{"formula": "BiCr3(BO3)4", "sg": "R32", "xc": "r2SCAN+U", "volume per atom [Å³/atom]": 9.9}
{"formula": "tetragonal bismuth oxyiodide", "xc": "r2SCAN+rVV10", "volume per atom [Å³/atom]": 24.5, "measured": "volume 24.16 Å³/atom (diffraction)"}
{"formula": "RbUO3", "sg": "Pm-3m", "xc": "r2SCAN+U", "volume per atom [Å³/atom]": 16.3, "measured": "volume 16.15 Å³/atom (diffraction)"}
{"formula": "Fe3F8·2H2O", "sg": "P-1", "xc": "r2SCAN+U", "volume per atom [Å³/atom]": 10.9, "measured": "Fe3H4O2F8 (C2/m): volume 11.03 Å³/atom (diffraction)"}
{"formula": "YbNbO4", "sg": "C2/c", "xc": "DFT (r2SCAN)", "volume per atom [Å³/atom]": 11.9}
{"formula": "SrFeRuO6", "sg": "P312", "xc": "r2SCAN+U", "volume per atom [Å³/atom]": 13.1}
{"formula": "La2Bi4O9", "sg": "C2", "xc": "DFT (r2SCAN)", "volume per atom [Å³/atom]": 16.9}
{"formula": "SnGe2O6", "sg": "C2/c", "xc": "DFT (r2SCAN)", "volume per atom [Å³/atom]": 13.3}
{"formula": "Na2MgSiO4", "sg": "Pc", "xc": "DFT (r2SCAN)", "volume per atom [Å³/atom]": 12.6, "measured": "volume 12.65 Å³/atom (diffraction)"}
{"formula": "BaTiTeO6", "sg": "P312", "xc": "DFT (r2SCAN)", "volume per atom [Å³/atom]": 15.1}
{"formula": "Yb2Ni3B6", "sg": "Cmmm", "xc": "DFT (r2SCAN)", "volume per atom [Å³/atom]": 10.2, "measured": "volume 10.27 Å³/atom (diffraction)"}
{"formula": "vanadium dioxide", "sg": "C2/c", "xc": "r2SCAN+U", "volume per atom [Å³/atom]": 11.9, "measured": "VO2 (P21/c): volume 9.79 Å³/atom (diffraction)"}